Simulation summary

Formula & Symmetry & Theory & E$_{form}$ [eV per atom] & experimental value \\
\hline
Tl3CuNb2Se12 & P21/c & BEEF-vdW & -0.5 & - \\
IrGe & Pnma, no. 62 & r2SCANh & -0.4 & formation enthalpy -0.3431 eV/atom (direct synthesis calorimetry) \\
CsBiGeS$_4$ & P2$_1$/c, no. 14 & GGA-PBE & -0.7 & - \\
Na2W2O7 & Cmce & r2SCAN+D4 & -2.4 & formation enthalpy -574.8 kcal/mol (298 K) \\
PtCu3 & Pm-3m & PET-OMat (a learned potential that was trained on PBE), at its own relaxed structure and not DFT's & -0.1 & formation enthalpy -43.2 kJ/mol \\
CdCl2-type CoCl2 & R-3m & r2SCAN0 & -1.5 & formation enthalpy -313 kJ/mol (298 K, assessed thermochemical data) \\
Rb$_3$Ti$_3$O(PO$_4$)$_3$(P$_2$O$_7$) & Pca2$_1$, no. 29 & optB88-vdW & -2.7 & - \\
RuGa$_2$ & Fddd, no. 70 & vdW-DF-cx & -0.4 & formation enthalpy -123 kJ/mol (powder, high-temperature direct synthesis calorimetry) \\